Simulation summary

Ga5P2As3 in R3m was studied in DFT-r2SCAN, where its theoretical band gap equals 1.35 eV. Experimentally, GaAs0.6P0.4 (alloy, F-43m) has a band gap of 1.91 eV (300 K).

BaSrHf2O6 in P4/mmm (-1.6% (110) biaxial strain) was studied in DFT-PBEsol, where its mean electron effective mass equals 0.44 m_e.

SrCdF4 in P4/mmm was studied in DFT (LDA) (remark: doubtful), where its hole mass (harmonic mean over directions) equals 1.894 m_e.

alpha-gallium(III) oxide (-1% (11-20) biaxial strain) was studied in HSE06@PBE, where its theoretical band gap equals 4.08 eV. Measurements on unstrained Ga2O3 (α, corundum, R-3c) find a band gap of 5.1 eV.

ZrMoN2 in R-3m (at 20 GPa) was studied in DFT-r2SCAN, where its change in volume equals -5.796 %.

Pd2GeSi in Pmc21 was studied in DFT-r2SCAN, where its density of states within about 0.2 eV of the Fermi level equals 0.238 states/eV per atom.

Within DFT (LDA), BiSbSeTe2 in R3m (+2.4% uniaxial strain along [0001]) is found to have a volume of 30.7 Å³/atom.

Within optB88-vdW, Ge7C in C2/m (+2.25% (001) biaxial strain) is found to have a density of states within about 0.4 eV of the Fermi level of 0.135 states/eV per atom.

Within PET-MAD-S 1.6 (machine-learned potential), ordered In0.5Al0.5Sb in P3m1 (+0.75% [11-20] uniaxial strain) is found to have a lowest optical phonon at the zone centre (negative if imaginary) of 40.94 cm⁻¹.

Within PET-OMat-S (machine-learned potential), MnP-type CrP in Pnma (-0.75% biaxial strain in the (001) plane) is found to have a volume of 12.1 Å³/atom. Measurements on unstrained CrP (Pnma) find a volume of 12.47 Å³/atom (diffraction).

Within DFT-PBE, TaRe in P4/nmm is found to have a density of states within about 0.2 eV of the Fermi level of 0.667 states/eV per atom, a mean Fermi velocity of 3.639 10⁵ m/s, a Drude plasma energy (mean over directions) of 4.781 eV, a Drude plasma energy (in the basal plane) of 5.073 eV, a Drude plasma energy (along c) of 4.135 eV and a resistivity times mean free path, ρλ (mean over directions) of 10.84 10⁻¹⁶ Ω m².

Within DFT-PBE, 24R-silicon carbide in R3m (+1.2% [1-100] uniaxial strain) is found to have an energy relative to the unstrained cell of 2.102 meV/atom and a uniaxial stress, positive in tension of 5.401 GPa.

Within GFN1-xTB (tight binding), fluorite-type cobalt disilicide (-0.5% (001) biaxial strain) is found to have an energy relative to the unstrained cell of 0.261 meV/atom and a mean in-plane stress, positive in tension of -0.651 GPa.

Within DFT-PBEsol, SrPbZr2O6 in P4/mmm (remark: doubtful) is found to have a hole mass (harmonic mean over directions) of 1.778 m_e.

Sc2AlN3 in P-3m1 (uniaxial [11-20] strain of +2%, laterally clamped) was studied in DFT-r2SCAN, where its energy relative to the unstrained cell equals 5.693 meV/atom and its uniaxial stress, positive in tension equals 8.631 GPa.

PbCdSSe in P3m1 (-1% uniaxial strain along [11-20]) was studied in DFT-PBE (remark: doubtful), where its mean electron effective mass equals 0.27 m_e.

LiMg14BiO16 in P4/mmm (+2% (001) biaxial strain) was studied in PET-OMat-S (machine-learned potential), where its energy relative to the unstrained cell equals 6.455 meV/atom and its mean in-plane stress, positive in tension equals 4.792 GPa.

Within revPBE+D3(BJ), ordered Hg0.5Zn0.5Te in P-4m2 is found to have a lowest optical phonon at the zone centre (negative if imaginary) of 18.02 cm⁻¹.

A sheet of Cd5SnO6 was studied in HSE06@PBE, where its theoretical band gap equals 1.54 eV.

IrPtGeSi in Pmn21 was studied in LAK, where its theoretical band gap equals 0.00 eV.

Sr2TiSnO6 in Fm-3m was studied in DFT-HSE06, where its theoretical smallest direct gap equals 4.800 eV.

NbHg in Pmma was studied in TPSS (remark: doubtful: it includes the strain energy of another functional's geometry), where its formation energy equals 0.20 eV/atom.

NiBi2O4 in P42/mbc was studied in PBE+U, where its volume equals 16.5 Å³/atom.

Within DFT-PBE, Al3V3N8 in R-3m (-4.5% biaxial strain in the (0001) plane, other dimensions held) is found to have a mean distance to the nearest neighbour of 1.830 Å, a shortest distance from N to its first shell of neighbours of 1.790 Å and a longest distance from N to its first shell of neighbours of 1.966 Å.

SnSi5 in Imm2 (at 1.5 GPa) was studied in DFT-PBEsol (remark: without LO-TO splitting), where its highest zone-center phonon frequency equals 507 cm-1.

Within DFT-PBEsol, scandium in Fm-3m is found to have a bulk modulus of 54 GPa. Measurements on Sc (P63/mmc) find a bulk modulus of 56.6 GPa (CRC Handbook value).

Within PET-OMat-S (machine-learned potential), cubic chromium nitride (remark: not the ground state) is found to have a shear modulus (Hill average) of 136.1 GPa, a Young's modulus (Hill average) of 333.3 GPa, an elastic constant C11 of 454.4 GPa, an elastic constant C12 of 75.72 GPa, an elastic constant C44 of 108.8 GPa and a Poisson's ratio (Hill average) of 0.225. As measured, it has a Young's modulus of 400 GPa (298 K). As measured, CrN (Fm-3m) has a C11 of 540 GPa (film, X-ray diffraction strain analysis of a polycrystalline coating) and a Poisson's ratio of 0.22 (film).

RbLiCu2Te2 in P-3m1 was studied in PET-OMAD-S (machine-learned potential), where its volume equals 23.5 Å³/atom.

Within DFT-PBE, Y2NiGa8 in P4/mmm is found to have a volume of 18.4 Å³/atom.

Within DFT-PBE, ordered Ir2Si0.5Ge0.5 in P-6m2 (remark: doubtful: it includes the strain energy of another functional's geometry) is found to have a formation energy of -0.08 eV/atom.

Within DFT-PBE, ZrPdSi2 in Pmn21 (remark: doubtful: it includes the strain energy of another functional's geometry) is found to have a formation energy of -0.63 eV/atom.

Cd5SSe2Te2 in R3m (+1% [0001] uniaxial strain) was studied in DFT-PBE, where its energy relative to the unstrained cell equals 0.441 meV/atom and its uniaxial stress, positive in tension equals 0.538 GPa.